First-principles data

SnSi3 (space group P-4m2) by PBE0@PBE -> calculated direct band gap 1.574 eV
orthorhombic TaNaO3 (space group Pnma), external pressure of 2 GPa by HSE06@PBE -> calculated direct band gap 4.597 eV [observed: TaNaO3 (perovskite, Pnma) at ambient pressure: band gap = 4.0 eV (approximate)]
AlInPAs (space group R3m), +3% equibiaxial strain in (0001), other strain components zero by PBEsol+D3(BJ) -> calculated direct band gap 0.677 eV
PbSi5N8 (space group R-3m), +1.5% equibiaxial strain in (0001), other strain components zero by PBE -> calculated direct band gap 1.027 eV
PtTi2Ba4O10 (space group Cmce) by HSE06 -> calculated direct band gap 3.727 eV
Al2GaInS5O (space group P1), -3% equibiaxial strain in (001) by PBE -> calculated direct band gap 1.862 eV
InLuN2 (space group P3m1), constrained to the ScInN2 lattice by GW (G0W0 from PBE) (remark: doubtful) -> calculated direct band gap 1.488 eV
GaAlN2 (space group P3m1) by MS2 -> calculated direct band gap 3.086 eV
AlN (space group P63/mmc), +0.75% uniaxial deformation along [11-20] by HSEsol -> calculated direct band gap 6.482 eV [observed: AlN (F-43m): smallest direct gap = 5.93 eV (film, spectroscopic ellipsometry)]
CdPb3Se4 (space group C2/m), -1.5% equibiaxial strain in (100) by PBE0@PBE -> calculated direct band gap 1.759 eV
antifluorite Rb2Se (space group Fm-3m) by PBE -> calculated direct band gap 2.070 eV
CaMg2Sb2 (space group P-3m1) by WC -> calculated direct band gap 1.313 eV
Ba2HfZrO6 (space group P4/mmm), at 3 GPa by PBE0@PBE -> calculated direct band gap 6.108 eV
GeSi2O6 (space group C2), +2% uniaxial strain along [001], other dimensions held by PBE+D3(BJ) -> calculated direct band gap 4.704 eV
ScInO3 (space group R3c) by PBE -> calculated direct band gap 2.712 eV
La2BAlO6 (space group P4/mmm) by PBEsol -> calculated direct band gap 2.965 eV
ScN (space group P63mc), on the lattice of GaN by rSCAN -> calculated direct band gap 3.427 eV [observed: unstrained ScN (rock-salt, Fm-3m): smallest direct gap = 2.1 eV]
Al2PAs (space group R3m), constrained to the Ga2PAs lattice by HSE03 -> calculated direct band gap 2.797 eV
Ba2CaTi3O9 (space group P4/mmm), +1.5% biaxial strain in the (001) plane, other dimensions held by PBE -> calculated direct band gap 1.987 eV
Al5Sb4As (space group I-4) by GW (G0W0 from PBE) -> calculated direct band gap 2.200 eV
Sb2O5 (space group P21/c), at 5 GPa by HSE06@PBE -> calculated direct band gap 2.128 eV
chalcopyrite MgSiN2 (space group I-42d), +0.5% uniaxial strain along [001] by revPBE -> calculated direct band gap 3.732 eV [observed: MgSiN2 (Pna21): smallest direct gap = 6.35 eV (film, optical transmittance)]
tetragonal ZrOS by PBE -> calculated direct band gap 0.695 eV
SnGeSeTe (space group Pmn21), [001] axis strained by +2%, remaining dimensions unchanged by TASK -> calculated direct band gap 1.200 eV